Simulation summary

BaCu2S2 (100) (P21/c) by DFT-r2SCAN => surface energy γ 0.42 J m⁻²
Ag2CuO2 (Immm) by r2SCAN+U => E_form -0.39 eV atom⁻¹
Ge2SiO6 (C2) by DFT-HSE06 => computed smallest direct gap 6.18 eV, ρ_calc 3.63 g cm⁻³, energy relative to the most stable decomposition products 18 meV atom⁻¹
LuIrO4 (P21/c) by DFT-HSE06 => computed smallest direct gap 1.45 eV, ρ_calc 10.10 g cm⁻³
Cr2MnC (Pnma) by DFT-r2SCAN => cell volume per atom 9.9 Å^3/atom
MnCuZnP2 (P21/c) by r2SCAN+rVV10 => net magnetic moment μ 0.00 μ_B/atom
Li7O3 (P-3m1) by DFT-r2SCAN => ρ_calc 1.68 g cm⁻³, energy relative to the most stable decomposition products 15 meV atom⁻¹, cohesive energy (E_coh) 3.73 eV atom⁻¹, N(E_F) 0.05 per eV per atom
NbVS3 (P-3) by r2SCAN+rVV10 => E_form -1.30 eV atom⁻¹
Ni14O13F2 (Immm) by r2SCAN+U+rVV10 => shear modulus μ 95 GPa, Young's modulus (Y) 243 GPa
CrFe3As3 (Cmcm) by r2SCAN+rVV10 => ρ_calc 7.03 g cm⁻³, energy relative to the most stable decomposition products 113 meV atom⁻¹, cohesive energy (E_coh) 4.04 eV atom⁻¹, N(E_F) 0.51 per eV per atom
MnFe6Si (001) (Cmmm) by DFT-r2SCAN => surface energy γ 2.46 J m⁻²
Pt2Cd2In3 (111) (Cmc21) by DFT-r2SCAN => surface energy γ 0.80 J m⁻²
Ru2VO5 (Pm) by r2SCAN+U => cell volume per atom 11.2 Å^3/atom
V8MoGe (100) (P2/m) by DFT-r2SCAN => E_vac − E_F 3.82 eV
CrRu4Ga2Al (P4/mmm) by PBEsol+DMFT at 600 K with a fixed double counting => proportion of states on the magnetic ions at the poorer edge of the DMFT band gap, defined as 0 if the gap is absent or set by a broad band 0.00 %
MnFeF5 (C2/c) by r2SCAN+U => largest site-resolved magnetic moment 4.14 μB, min(E_non-FM) − E_FM -86 meV per magnetic atom
Mn3Pd2 (Immm), double counting: fixed, kelvin: 600 by r2SCAN+DMFT at 600 K with a fixed double counting => proportion of states on the magnetic ions at the poorer edge of the DMFT band gap, defined as 0 if the gap is absent or set by a broad band 0.00 %
RaAgSb (P63/mmc) by r2SCAN+rVV10 => cell volume per atom 33.1 Å^3/atom
La2GdO4 (P63/mmc) by DFT-r2SCAN => computed smallest direct gap 0.60 eV
Zn3AlAs3 (P3m1) by r2SCAN+rVV10 => ρ_calc 5.13 g cm⁻³, energy relative to the most stable decomposition products 33 meV atom⁻¹, cohesive energy (E_coh) 2.85 eV atom⁻¹
RuO2 (Pa-3) by DFT-r2SCAN => cell volume per atom 9.5 Å^3/atom; vs measured: RuO2 (P42/mnm): volume = 10.45 Å³/atom (diffraction)
FePd2Se2 (Ibam) by DFT-PBEsol => cell volume per atom 15.3 Å^3/atom
MoSbS4 (P1) by r2SCAN+rVV10 => E_form -0.57 eV atom⁻¹
ZrW (P321) by DFT-r2SCAN => cell volume per atom 19.6 Å^3/atom